DFT results

| Formula | Space group | System | Theory | Remark | Result | experiment |
|---|---|---|---|---|---|---|
| lithium platinate (Li2PtO3) | C2/m, no. 12 | +2.25% strain applied along the [100] axis | B3LYP | - | calculated smallest direct gap 4.109 eV | unstrained Li2PtO3 (C2/m): band gap = 2.3 eV (UV-visible reflectance) |
| Co2ZnGe2 | P-3m1, no. 164 | - | hybrid DFT (HSE06) | - | K_0 162 GPa | - |
| Ti2Ni | I4/mcm, no. 140 | - | HSE12s | without LO-TO splitting | highest optical phonon frequency at Γ 288 1/cm | - |
| AuSn | I4/mmm, no. 139 | - | HSEsol | - | average volume per atom 22.4 Å³ per atom | AuSn (P63/mmc): volume = 22.35 Å³/atom (diffraction) |
| Sr6ZrO8 | Fm-3m | +4.5% uniaxial strain along [111] | DFT (r2SCAN) | without LO-TO splitting | highest optical phonon frequency at Γ 563 1/cm | - |
| KNaCaSn | F-43m, no. 216 | - | DFT (LDA) | - | calculated smallest direct gap 0.762 eV | - |
| Ba2HfZrO6 | P4/mmm, no. 123 | - | hybrid DFT (HSE06) | - | calculated energy band gap 4.85 eV | - |
| SrZn2GaSn | Imm2, no. 44 | - | optB88-vdW | - | ΔH_f -0.34 eV/atom | - |
| Mo2TiTe6 | R-3, no. 148 | in the unit cell of Hf2TiTe6 | hybrid DFT (HSE06) | - | maximum local spin moment 2.266 μ_B | - |
| MoZn2Ga | P4/mmm, no. 123 | - | DFT-PBEsol | - | lowest optical-branch frequency at the BZ center (negative for an imaginary mode) 148.8 1/cm; basal-plane resistivity due to electron-phonon scattering at 300 K 29.00 μΩ cm; phonon contribution to the c-axis resistivity at 300 K 47.07 μΩ cm; electron-phonon coupling strength λ 0.795; 300 K electron mean free path 6.520 nm | - |
| CaIn2S4 | Cccm | on the lattice of CaGa2S4 | DFT (r2SCAN) | - | calculated smallest direct gap 2.689 eV | unstrained CaIn2S4 (Fd-3m): optical gap = 2.03 eV (powder, direct, hydrothermal microspheres, UV-Vis DRS Tauc plot) |
| LaLu3Se4F4 | Imm2, no. 44 | - | DFT (r2SCAN) | - | effective mass of electrons 0.39 mₑ | - |
| EuAgSeF | P4/nmm | +3% uniaxial strain along [110], other dimensions held | DFT-PBEsol | - | mean NN distance 2.633 Å; shortest Se–neighbor distance in the first coordination shell 2.768 Å; largest Se–ligand distance in the first coordination shell 2.768 Å | - |
| ZrHfS3Te | P3m1, no. 156 | (0001)-plane biaxial strain: -0.5% | r2SCAN+rVV10 | - | N(E) within ~0.2 eV of E_F 0.230 states/eV per atom; E(ε) − E(0) 0.653 meV/atom; mean in-plane normal stress in the tension-positive convention -0.663 GPa | - |
| Y3Sc2AlN6 | C2/m, no. 12 | - | DFT (r2SCAN) | - | calculated smallest direct gap 0.698 eV | - |
| erbium dialuminide (ErAl2) | P6/mmm, no. 191 | - | PET-OMat-S (machine-learned potential) | - | K_0 78 GPa | - |
| Ti2NiAl8 | P4/mmm, no. 123 | - | EAM (force field) | - | lowest optical-branch frequency at the BZ center (negative for an imaginary mode) 65.24 1/cm | - |
| lithium aluminum tetrafluoride (LiAlF4) | Cmmm, no. 65 | - | DFT (r2SCAN) | doubtful: two programs disagree under PBEsol | lattice thermal conductivity at 300 K, averaged over x, y and z 11.46 W m-1 K-1; Tr(κ_L)/3 at 300 K with zero isotopic mass variance 11.50 W m-1 K-1 | - |
| HfZrGe | P4/nmm, no. 129 | - | DFT-PBEsol | without LO-TO splitting | highest optical phonon frequency at Γ 226 1/cm | - |
| zinc-blende CdS | F-43m | -1% uniaxial strain along [001] | DFT-PBEsol | - | E(ε) − E(0) 0.210 meV/atom; applied uniaxial stress (σ > 0 for tension) -0.268 GPa | - |
| Hf2TiS5Se | Cm | +3% uniaxial strain along [100] | r2SCAN+D3(BJ) | - | largest Se–ligand distance in the first coordination shell 2.647 Å; strain averaged over the two transverse directions -0.545 % | - |
| Ba2NiAgN | P4/mmm, no. 123 | - | WC | - | average volume per atom 23.1 Å³ per atom | - |
| Au2Ga2S3Se | P3m1, no. 156 | at a pressure of 3 GPa | rVV10 | - | average volume per atom 23.2 Å³ per atom | - |
| Mn2CoSn3 | Cmmm, no. 65 | - | hybrid DFT (HSE06) | - | net spin moment 1.59 μB per atom | - |
| Ba2Y2AgAuSe2Te4 | Amm2, no. 38 | - | DFT (r2SCAN) | - | average volume per atom 30.5 Å³ per atom | - |
| titanium(II) telluride (TiTe) | Pnma, no. 62 | - | PBEsol+SOC | - | N(E) within ~0.4 eV of E_F 0.738 states/eV per atom | - |
| Mg2Hg3Zn3S8 | P3m1 | - | DFT (r2SCAN) | - | average volume per atom 22.7 Å³ per atom | - |
| Sn2GeSi | Pmm2, no. 25 | -1.5% strain applied along the [010] axis | DFT-PBEsol | - | average volume per atom 27.5 Å³ per atom | - |
| CoPt3Al4 | R3, no. 146 | at a pressure of 4.5 GPa | r2SCAN+rVV10 | - | average volume per atom 13.5 Å³ per atom | - |
| WC-type niobium mononitride | - | - | DFT-PBEsol | without LO-TO splitting | highest optical phonon frequency at Γ 547 1/cm | - |
| Al2GaSb3 | R3, no. 146 | - | hybrid DFT (HSE06) | - | unit-cell edge length a 7.523 Å; c lattice constant 21.46 Å; ρ 4.633 g/cc; mean NN distance 2.663 Å; average distance d_avg from Sb to the 4 nearest atoms 2.667 Å | - |
| CsMgBeCl5 | P1, no. 1 | - | DFT-PBEsol | without LO-TO splitting | highest optical phonon frequency at Γ 634 1/cm | - |